Computed values

BaVO3F in Pnma | r2SCAN meta-GGA | maximum phonon frequency ω_max at the Gamma point (no NAC) 995 cm-1 | dominant Raman peak position (120–400 cm⁻¹ window) 286 cm-1 | Raman scattering efficiency of the strongest peak in the 120–400 cm⁻¹ range 136.3 10⁻⁹ per cm and steradian | total Raman scattering efficiency in the 120–400 cm⁻¹ range (excluding LO modes) 678.4 10⁻⁹ per cm and steradian | area of the most intense Raman band in the 120–400 cm⁻¹ range as a percentage of the full-spectrum area 5 %
K2Au in Fm-3m | r2SCAN meta-GGA | max. atomic moment 0.07 Bohr magnetons | saturation magnetisation μ_0M_s 0.06 T | abs(P(EF)) 29 % | energy of the lowest non-ferromagnetic order relative to the ferromagnetic state 27 meV per magnetic atom
kotoite-type magnesium orthoborate | r2SCAN meta-GGA | crystal density 3.10 g/cm³ | energy relative to the most stable decomposition products -11 meV atom⁻¹ | cohesive energy per atom 6.03 eV per atom [lab value: density 3.099 g/cm³ (kotoite, calculated from X-ray cell)]
La2Ir3Ga in R-3m | r2SCAN meta-GGA | magnetic moment 0.0 Bohr magnetons per atom
Y2GeCl2 in R-3m, temperature: 600, bands: hse06, doping: 20 | Boltzmann transport with scattering in proportion to the density of states (r²SCAN's bands fitted to HSE06's, with spin-orbit coupling) | Seebeck coefficient α with DOS-proportional scattering at an n-type carrier density of 10²⁰ cm⁻³ and 600 K -222 μV K⁻¹ | thermopower at p = 10²⁰ cm⁻³ and T = 600 K with a scattering rate proportional to the density of states 186 μV K⁻¹
CaIrB in P-6m2 | r2SCAN meta-GGA | minimum plasma frequency over polarization directions 2.75 eV | integrated solar absorptance A_sol of an optically flat surface 47 % | negative of the ratio of the real to the imaginary part of the permittivity at 633 nm 0.00 | 633 nm reflectivity 30 % | daylight transmittance at a film thickness of 10 nm 36 % | polarised reflectance contrast ΔR at 633 nm 8 points
LaRu2SiP in I4mm | r2SCAN meta-GGA | intrinsic (phonon-limited) resistivity along the easy transport direction at room temperature 15.17 μΩ·cm | maximum-to-minimum directional resistivity ratio 2.74 | phonon-limited resistivity at 77 K from the Ziman formula (r2SCAN) 3.67 μΩ·cm | temperature coefficient of the phonon-limited resistivity at room temperature in r2SCAN 0.38 % per K | electron transport lifetime τtr at room temperature (Drude model, r2SCAN) 11.5 fs | ħω_p (r²SCAN) 4.02 eV
PbPoF6 in R-3 | r²SCAN+rVV10 | V/N 18 Å³/atom
AgScS2 in Fd-3m | r2SCAN meta-GGA | crystal density 4.64 g/cm³ | energy relative to the most stable decomposition products 34 meV atom⁻¹
BaSn2As2 in R-3m | vdW-DF3-opt2 | magnetic moment 0.0 Bohr magnetons per atom
Ba3NbSb3O in Pnma | r²SCAN+rVV10 | magnetic moment 0.0 Bohr magnetons per atom
strontium iodide in Pnma | r²SCAN+rVV10 | static relative permittivity 6
HfSeI2 in C2/m | DFT (PBE) | magnetic moment 0.0 Bohr magnetons per atom
Ga5Te6Cl3 in Pm | r²SCAN+rVV10 (remark: or more) | hole effective mass in the heaviest direction 50 m_0
Zn8BN in P3m1 | r²SCAN, for the best-conducting or the mean polarisation (remark: above a zero of ε1 at 1.73 eV that is too damped to count) | lowest plasmon resonance energy (max-conductivity or avg. polarization) 10.40 eV
Li2Sb in Cmcm | the learned potential PET-MAD, at its own relaxed structure and not DFT's | MLIP-relaxed volume 19.82 Å³/atom | E_f (MLIP energies, MLIP-relaxed geometries) -0.620 eV per atom | MLIP energy above competing phases (MLIP-relaxed structures) 53 meV atom⁻¹ [lab value: Li2Sb (P-62c): volume 19.83 Å³/atom (diffraction)]
PtZnSn in F-43m | r2SCAN meta-GGA | hyperbolic window width ΔE 0.00 eV | CIELAB chroma C*ab 39 | lightness L* 88 | CIE a* -1 | b* component in CIE L*a*b* color space 39 | minimum plasma frequency over polarization directions 8.10 eV
Cs5TaCu2P4 in P21/c, temperature: 300 | Boltzmann equation in PET-MAD, on a structure that the potential relaxed and DFT didn't | MLIP-BTE fraction of phonon thermal conductivity arising from intermode tunneling at room temperature 54 % | MLIP-BTE ratio of four-phonon to total scattering for heat-conducting modes at room temperature 14 % | phonon MFP at 50% of cumulative κL at room temperature from the Boltzmann transport equation with an MLIP 1.6 nm
lead monoxide in P213 | r²SCAN+rVV10 | modulus of rigidity 20.1 GPa | tensile modulus 51.2 GPa
AgZnF3 in Pm-3m | r2SCAN meta-GGA | crystal density 6.04 g/cm³ | energy relative to the most stable decomposition products 33 meV atom⁻¹ | cohesive energy per atom 3.39 eV per atom
Zr2Nb5Zn in P4mm | r2SCAN meta-GGA | enthalpy of formation 0.0 eV per atom
antifluorite disodium oxide | r2SCAN meta-GGA | magnetic moment 0.0 Bohr magnetons per atom
Sr2As in R-3m | r2SCAN meta-GGA | lowest principal value of ρe-ph at room temperature from the r2SCAN functional 43.58 μΩ·cm | r2SCAN electrical resistivity anisotropy ratio (max/min) 5.79 | phonon-limited resistivity at 77 K from the Ziman formula (r2SCAN) 13.21 μΩ·cm | temperature coefficient of the phonon-limited resistivity at room temperature in r2SCAN 0.342 % per K | electron transport lifetime τtr at room temperature (Drude model, r2SCAN) 19.6 fs | ħω_p (r²SCAN) 2.04 eV
gold monochloride in I41/amd | r²SCAN+rVV10 | crystal density 7.95 g/cm³ | energy relative to the most stable decomposition products 10 meV atom⁻¹ | cohesive energy per atom 2.87 eV per atom [lab value: density 7.6 g/cm³, cohesive energy 129.2 kcal/mol (298 K)]
InSn8 in Imma | r²SCAN+rVV10 | enthalpy of formation 0.1 eV per atom
Li2PtAu in I4/mmm | phonons alone in r²SCAN, at 300 K | mean free path of conduction electrons at room temperature with the r2SCAN meta-GGA 28.2 nm
Pb3SnS3I2 in P3m1 | r²SCAN+rVV10 | splitting between the top two valence bands at the VBM 0.80 eV | smallest vertical gap to the next band up among states near the conduction band edge 0.82 eV | minimum energy spacing between the highest and second-highest valence bands near the band edge 0.58 eV
KBrCl2 in Pa-3 | r²SCAN+rVV10 | V/N 29 Å³/atom
LiMg2In in P4/mmm | r2SCAN meta-GGA | magnetic moment 0.0 Bohr magnetons per atom
Ti2TaRe in Fm-3m | r2SCAN meta-GGA | V/N 16 Å³/atom
Na2MgGeO4 in I-4 | r2SCAN meta-GGA | crystal density 3.27 g/cm³ | energy relative to the most stable decomposition products 14 meV atom⁻¹ | cohesive energy per atom 4.58 eV per atom
LiAgSn2Te3 in R3m | r²SCAN+rVV10 (remark: without LO-TO splitting) | highest Γ-point phonon frequency 294 cm-1